When ordered Cd<sub>0.2</sub>Hg<sub>0.8</sub>S (space group #119) is calculated with MACE-MPA-0 (machine-learned potential), the bulk modulus is 49 GPa.
When InAgTe<sub>2</sub> (space group #115) is calculated with GGA-PBEsol, the bulk modulus is 45 GPa. Experimentally, InAgTe2 (I-42d) has a bulk modulus of 34.01 GPa (powder).
When Ge5SiN8 (space group I-4) is calculated with MACE-MPA-0 (machine-learned potential), the bulk modulus is 187 GPa.
We ran PET-MAD-S 1.6 (machine-learned potential) on Na<sub>2</sub>HF (space group #123) and found that its bulk modulus is 34 GPa.
We ran MACE-MPA-0 (machine-learned potential) on IrPtGe2 (space group Pmn21) and found that its bulk modulus is 164 GPa.
We ran PET-OMAD-S (machine-learned potential) on Ge3Si3N8 (space group R-3m) and found that its bulk modulus is 268 GPa.
We ran MACE-MPA-0 (machine-learned potential) on W<sub>3</sub>Ge<sub>2</sub>Si<sub>4</sub> (space group #12) and found that its bulk modulus is 261 GPa.
When Ge<sub>2</sub>SnSi<sub>3</sub>N<sub>8</sub> (space group #8) is calculated with PET-OMat-S (machine-learned potential), the bulk modulus is 224 GPa.
We ran GGA-PBEsol on SnRbCsI<sub>6</sub> (space group #216) and found that its bulk modulus is 12 GPa.
We ran r²SCAN on AlSb (space group F-43m) and found that its bulk modulus is 56 GPa. Experimentally, it has a bulk modulus of 58 GPa (zincblende).
We ran MACE-MPA-0+D3(BJ) (machine-learned potential) on CdBiO2Cl (space group P21/m) and found that its bulk modulus is 52 GPa.
We ran SevenNet-0+D3(BJ) (machine-learned potential) on Cd<sub>3</sub>Zn<sub>2</sub>MgO<sub>6</sub> (space group #5) and found that its bulk modulus is 115 GPa.
We ran GFN1-xTB (tight binding) on Sn2Ge3Si7 (space group P3m1) and found that its bulk modulus is 74 GPa.
When PtPdGeSi (space group Pmn21) is calculated with MACE-MPA-0 (machine-learned potential), the bulk modulus is 143 GPa.
When NiCoFe<sub>2</sub> (space group #63) is calculated with EAM (force field) (remark: doubtful: it relaxed to a cell whose proportions differ from the given one's by over 8%), the bulk modulus is 157 GPa.
We ran PET-MAD-S 1.6+D3(BJ) (machine-learned potential) on Rb<sub>2</sub>MgCaF<sub>6</sub> (space group #225) and found that its bulk modulus is 66 GPa.
We ran PET-OMAD-S (machine-learned potential) on W<sub>2</sub>S<sub>5</sub>O (space group #139) and found that its bulk modulus is 117 GPa.
When IrPd2NiGe2 (space group P-4m2) is calculated with PET-OMat-S (machine-learned potential), the bulk modulus is 161 GPa.
When Al<sub>2</sub>Pt<sub>4</sub>P<sub>3</sub>I<sub>3</sub> (space group #156) is calculated with PET-OMAD-S (machine-learned potential), the bulk modulus is 76 GPa.
We ran PET-OMAD-S+D3(BJ) (machine-learned potential) on MoSeTe (space group Pm) and found that its bulk modulus is 68 GPa.
When Lu<sub>3</sub>LaO<sub>4</sub>Cl<sub>4</sub> (space group #107) is calculated with SevenNet-l3i5 (machine-learned potential) (remark: doubtful: it relaxed to a cell whose proportions differ from the given one's by over 8%), the bulk modulus is 51 GPa.
When Ti<sub>3</sub>Sr<sub>2</sub>BaO<sub>9</sub> (space group #164) is calculated with SevenNet-0 (machine-learned potential), the bulk modulus is 164 GPa.
We ran GGA-PBE on Ga<sub>3</sub>Te<sub>4</sub> (space group #227) and found that its bulk modulus is 43 GPa.
When Sn<sub>3</sub>TiS<sub>7</sub>Se (space group #8) is calculated with PET-OMat-S+D3(BJ) (machine-learned potential), the bulk modulus is 38 GPa.